Simulation summary

formula	space group	case	functional	remark	result	observed
tetragonal GdZrP (gadolinium zirconium phosphide)	I4/mmm	-	r²SCAN	-	magnetic moment per atom 0.00 Bohr magnetons per atom	-
trigonal LaErAl₄ intermetallic	P3̄m1	H interstitial defect (Hᵢ)	r²SCAN	4f moments left out	binding energy of an extra hydrogen atom to the host lattice -0.05 eV; ΔV_rel(H_i) 4.1 Å³; change in total magnetic moment of the cell on adding one H atom 0.00 μ_B	-
calcite CaCO3	R-3c	-	DD-r²SCANH	-	calculated bandgap energy 9.66 eV	-
O-bridged dimer H₃C-Si-O-Si-F	-	-	VASP (PBE, initial state)	-	O 1s BE shift -0.27 eV; left-atom Si 2p core level shift 0.42 eV	-
rhombohedral KAcTe₂ (potassium actinium telluride)	R3̄m	-	HSE	-	calculated bandgap energy 2.51 eV	-
orthorhombic Pt₂SnSb (platinum tin antimonide)	Pmmn	-	r²SCAN	-	ρ 12.73 g/cm3; formation energy ΔE_cp relative to the most competing phases 1 meV per atom; E_coh 4.81 eV/atom; density of states at the Fermi level 0.43 per eV per atom	-
O3-NaCoO2	R-3m	(10-14) surface, no spin	r²SCAN+rVV10	-	ionisation energy 3.74 eV	-
tetragonal DyVO₄ (dysprosium orthovanadate)	I4₁/amd	-	r²SCAN	-	formation energy per atom -3.32 eV/atom	-
MoC/HfO₂ (1.9 nm)/SiO₂ (0.7 nm) with 3 N in the oxygen plane and 4 Ga in the contact plane	-	-	our DFT code (LDA)	-	threshold voltage 0.657 V; log₁₀ of the leakage current density through the gate stack -6.57 A/cm²; Φ_m,eff 4.86 eV; interfacial work of separation 5.31 J m⁻²	-
trigonal Pt₂In₃ intermetallic	P3̄m1	-	r²SCAN	-	magnetic moment per atom 0.00 Bohr magnetons per atom	-
WS2 with 20% MoS2, doped with 10^20.46 cm⁻³ Nb, grown at 1100 °C with anion share 0.92	-	-	VASP (PBEsol with hybrid band edges)	-	log₁₀ of the hole density in cm⁻³ 20.46; thermodynamic supersaturation -0.0798 eV	-
H in vacancy-containing Pd (c_vac = 1000 ppm, T = 150 °C)	-	-	PBE with harmonic transition-state theory and trapping	-	common logarithm of the apparent diffusivity in square meters per second -9.870	-
Rb4MgHgF8	Cmmm	-	r²SCAN+rVV10	-	formation energy per atom -2.92 eV/atom	-
orthorhombic AcAlGe (actinium aluminum germanide)	Imma	(001) facet	r²SCAN	-	workfunction 4.39 eV	-
GaAs (Mg doping 10^19/cm³, O doping 10^17.5/cm³, growth temp. 875°C, anion share 0.5)	-	-	VASP (PBEsol)	in holes, at the solubility limit	log10 doping limit (cm⁻³) 16.07	-
monoclinic Sb₂O₅ (antimonic oxide)	C2/c	neutral O monovacancy (V_O)	r²SCAN	-	change in net magnetic moment per vacancy 0.00 μ_B	-
Si(111) surface with 2/3 ML H and 1/3 ML SH at a strain of −2%	-	-	GGA-PBEsol	-	E_graft -0.144 eV per site	-
orthorhombic TlAlO₂ (thallium aluminum oxide)	Pna2₁	-	r²SCAN	-	magnetic moment per atom 0.00 Bohr magnetons per atom	-
tetragonal ZrPSe	P4/nmm	-	r²SCAN+rVV10	-	compression modulus 55 GPa	-
orthorhombic LaIrSi₂ (lanthanum iridium silicide)	Cmcm	(001) facet	r²SCAN	-	workfunction 3.76 eV	-
orthorhombic SiAs₂ (silicon diarsenide)	Pbam	-	HSE06+D3	-	cell volume per atom 21.3 Å³/atom	SiAs2 (Pa-3): volume = 18.21 Å³/atom (diffraction)
tetragonal Ba₄BiAs (barium bismuth arsenide)	P4/nmm	(101) facet	GGA-PBE	-	specific surface energy 0.33 J m⁻²	-
cubic SrLuPd₂ intermetallic	Fm3̄m	-	r²SCAN	-	ρ 8.90 g/cm3; formation energy ΔE_cp relative to the most competing phases 160 meV per atom; E_coh 4.21 eV/atom; density of states at the Fermi level 0.47 per eV per atom	-
monoclinic Sr₂La₃H₁₃ (strontium lanthanum hydride)	C2	-	r²SCAN	-	cell volume per atom 12.5 Å³/atom	-